vacancy-ordered double perovskite Rb2TeBr6 in Fm-3m | HSEsol | calculated minimum vertical gap between the valence and conduction bands 2.79 eV
Li2B4O7 in I41cd | PBE0 | calculated minimum vertical gap between the valence and conduction bands 8.33 eV [observed: optical gap = 7.3 eV (absorption edge)]
EuPO4 in P21/c | HSE | calculated minimum vertical gap between the valence and conduction bands 2.95 eV
chalcopyrite ZnGeAs$_{2}$ | r2SCAN-L | calculated minimum vertical gap between the valence and conduction bands 0.32 eV [observed: band gap = 1.15 eV (chalcopyrite, 300 K)]
BaGa$_{2}$Si$_{2}$O$_{8}$ in No. 15 | PBE+D3 | calculated minimum vertical gap between the valence and conduction bands 4.13 eV
ErVO4 in I41/amd | HSE06+D3 (remark: 4f levels left out) | calculated minimum vertical gap between the valence and conduction bands 4.60 eV
La$_{4}$Cu$_{6}$MnS$_{10}$ in No. 2 | PBE0 | calculated minimum vertical gap between the valence and conduction bands 3.24 eV
InSb-I, at the r2SCAN+rVV10 geometry | mBJ | calculated minimum vertical gap between the valence and conduction bands 0.33 eV [observed: band gap = 0.16 eV]